Simulation summary

PBE run on CaCu3Ti4O12 (Im-3), biaxially strained by -0.75% in the (001) plane finished: V/N = 10.3 Å^3/atom; vs lab value: unstrained CaCu3Ti4O12 (Im-3): volume 10.15 Å³/atom (diffraction)
PET-OMat-S (machine-learned potential) run on CaHgF2I2 (R-3m) finished: V/N = 37.1 Å^3/atom
PBEsol run on alpha-quartz-type GaAsO4 (P3121), -0.8% uniaxial strain along [11-20] finished: V/N = 13.8 Å^3/atom; vs lab value: unstrained GaAsO4 (P3121): volume 13.63 Å³/atom (293 K, diffraction)
r2SCAN run on W6PtPd (P4/mmm) finished: V/N = 15.4 Å^3/atom
PBE+D3(BJ) run on MoReS2Se2 (Cm), biaxially strained by +1% in the (100) plane finished: V/N = 18.5 Å^3/atom
PBE+D3(BJ) run on WMoS2Se2 (P3m1), biaxially strained by -3% in the (0001) plane finished: V/N = 17.6 Å^3/atom
MACE-MPA-0+D3(BJ) (machine-learned potential) run on β-Si3N4 (P63/m), -1.2% biaxial strain in the (0001) plane finished: V/N = 10.2 Å^3/atom; vs lab value: unstrained Si3N4 (P63/m): volume 10.39 Å³/atom (150 K, diffraction)
PBEsol run on TiNbCuAl5 (P4/mmm) finished: V/N = 15.3 Å^3/atom
PBEsol run on Ga2AlNAs2 (I-4m2) finished: V/N = 18.4 Å^3/atom
PET-OMAD-S (machine-learned potential) run on GaY3N4 (P-43m) finished: V/N = 16.1 Å^3/atom
rev-vdW-DF2 run on InB3N4 (C2/m) finished: V/N = 10.5 Å^3/atom
MACE-MPA-0 (machine-learned potential) run on TaNbC2 (R-3m) finished: V/N = 11.3 Å^3/atom